First-principles data

Within r2SCAN, the scandium indium selenide Sc8InSe4 [I4/m] is found to have a magnetic moment of 0.00 μB/atom. Within r2SCAN, a (20-21) slab of gold indium oxide AuInO2 [P63/mmc] (remark: may be polar) is found to have a surface energy of 1.06 J/m2. Within Eliashberg theory (on r²SCAN's linear response, with PBEsol's spin-orbit correction), Hf4CN3 [R-3m] is found to have a coherence length without defects in r2SCAN, with any correction for spin-orbit coupling of 120 nm, a product of λ and the phonons' mean square energy in r2SCAN, with any correction for spin-orbit coupling of 1062 meV² and a logarithmic mean energy of the phonons that couple in r2SCAN, with any correction for spin-orbit coupling of 25.5 meV. the scandium rhodium arsenide Sc4Rh7As6 [Im-3m] was studied in r²SCAN, from the optical spectrum, where its plasma energy of the free electrons equals 2.88 eV. SrPrCoO4 [I4mm] was studied in r2SCAN (remark: 4f levels left out), where its calculated band gap equals 0.50 eV. Within HSE06, M'-type terbium orthotantalate (remark: 4f levels left out) is found to have a calculated least direct gap of 6.13 eV and a calculated band gap with spin-orbit coupling of 5.67 eV. In experiments on TbTaO4 (C2/c), the band gap is 4.0 eV (optical transmittance). the manganese tin fluoride MnSnF6 [R-3] was studied in r²SCAN+rVV10, where its volume equals 13.5 Å³/atom. In the lab, it shows a volume of 14.93 Å³/atom (diffraction). the yttrium iridium germanide YIrGe [Pnma] was studied in Meep, on r²SCAN, where its contrast of the mask's dense lines equals 96.6 % and its mask's difference in best focus between two pitches equals 5.6 nm. Within r²SCAN, with independent particles, Y3IrGa3 [Cmcm] (gap: HSE06, wavelength: 365, period: 100, width: 30, height: 150) is found to have a film's refractive index n at 365 nm of 2.23 and a film's extinction coefficient k at 365 nm of 1.80. Within r²SCAN+rVV10, yttrium(II) oxide [R-3m] is found to have a volume of 17.9 Å³/atom. Within r²SCAN+U, the cobalt niobium oxide CoNbO4 [C2/m] is found to have a density of 5.08 g/cm³. BiTe2Se6 [C2/m] was studied in Eliashberg theory (on r²SCAN's linear response, with PBEsol's spin-orbit correction), where its product of λ and the phonons' mean square energy in r2SCAN, with any correction for spin-orbit coupling equals 81 meV² and its logarithmic mean energy of the phonons that couple in r2SCAN, with any correction for spin-orbit coupling equals 7.0 meV. the lutetium tantalum oxide LuTa3O9 [P21/m] was studied in HSE06, where its calculated band gap equals 5.02 eV. Within r2SCAN, the (10-17) surface of α-Ga2O3 [R-3c] is found to have a surface energy of 1.49 J/m2. the calcium cadmium oxide Ca3CdO4 [Pmmn] was studied in HSE06, where its lattice thermal conductivity along a at 300 K by the Boltzmann equation in HSE06 equals 23.53 W/(m K), its lattice thermal conductivity along b at 300 K by the Boltzmann equation in HSE06 equals 9.90 W/(m K), its lattice thermal conductivity along c at 300 K by the Boltzmann equation in HSE06 equals 8.63 W/(m K), its free path beyond which half of the heat is carried at 300 K by the Boltzmann equation in HSE06 equals 131.3 nm, its mean lattice thermal conductivity with one isotope of each element at 300 K by the Boltzmann equation in HSE06 equals 14.20 W/(m K) and its share of the heat-carrying phonons' scattering that is by four-phonon collisions at 300 K by the Boltzmann equation in HSE06 equals 7.4 %. Within r2SCAN, the copper zirconium telluride Cu2ZrTe3 [C2/m] is found to have a formation energy of -0.61 eV/atom.